1. ZrGeSiN4 (Imma, No. 74), +1% biaxial strain in the (001) plane: WC calculated E_gap 0.2 eV
2. HfSiO4 (F-43m), +2.4% uniaxial strain along [110], other dimensions held: HSE06 calculated E_gap 6.2 eV [measured: unstrained HfSiO4 (amorphous): band gap = 6.0 eV]
3. Pd2PtCu5 (Cmmm, No. 65), on the lattice of Pd2PtNi5: PBEsol calculated E_gap 0.0 eV
4. In7GaSe4S4 (P3m1), at 0.5 GPa: GW (G0W0@PBEsol) calculated E_gap 1.3 eV
5. Au2Pb3 (P6_3/mmc, No. 194), +1% biaxial strain in the (0001) plane, other dimensions held: r2SCAN calculated E_gap 0.0 eV
6. zircon GdVO4: HSEsol calculated E_gap 4.4 eV
7. Au3Cd4 (I4/mmm), on the lattice of Au3Ag4: HSE06 calculated E_gap 0.0 eV
8. BaErP2O8 (P-3m1, No. 164): r2SCAN calculated E_gap 0.0 eV
9. HfV2CrC4 (R3m, No. 160): r2SCAN calculated E_gap 0.0 eV
10. GaSH (P1, No. 1): GW (G0W0@LDA) calculated E_gap 3.4 eV
11. Sc2CI2 (R-3m, No. 166), started as R-3m: HSEsol calculated E_gap 0.6 eV
12. ZnHgV2O7 (C2, No. 5), C2 order with 100% unlike pairs: PBEsol calculated E_gap 2.0 eV
13. NbHf2Te3SSe2 (Cm, No. 8): HSE06+D3(BJ) calculated E_gap 0.0 eV
14. MgCd2Hg2Te5 (I-4m2, No. 119), +2% uniaxial strain along [001], other dimensions held: HSE06 calculated E_gap 0.9 eV
15. Ge3Si6C5 (R3m), at 2 GPa: rev-vdW-DF2 calculated E_gap 0.0 eV
16. C3H6Se (P2_1/c, No. 14): LDA calculated E_gap 3.1 eV
17. ScIn2BN4 (R3m, No. 160): CAM-B3LYP calculated E_gap 4.8 eV
18. CoZn6Pd (P4/mmm, No. 123), at 10 GPa: BEEF-vdW calculated E_gap 0.0 eV
19. NbMoSe4 (P-3m1, No. 164): r2SCAN+D3(BJ) calculated E_gap 0.0 eV
20. ZnNi3 (I4/mmm, No. 139), on the lattice of NbNi3: r2SCAN calculated E_gap 0.0 eV
21. 1T-PdSe2, +2.4% shear strain between [0001] and [1-100]: HSE06 calculated E_gap 0.0 eV [measured: unstrained PdSe2 (layered pentagonal, Pbca): band gap = 0.5 eV (optical transmission and reflection)]
22. CsCl-type PbSe: WC calculated E_gap 0.0 eV [measured: PbSe (NaCl type, Fm-3m): band gap = 0.26 eV (at L)]
23. Y2WMoSi2C (Cm, No. 8), +2% uniaxial strain along [001], other dimensions held: r2SCAN calculated E_gap 0.0 eV
24. ordered Ba0.25Ca0.75S (Cmmm, No. 65): MS-PBEl calculated E_gap 2.8 eV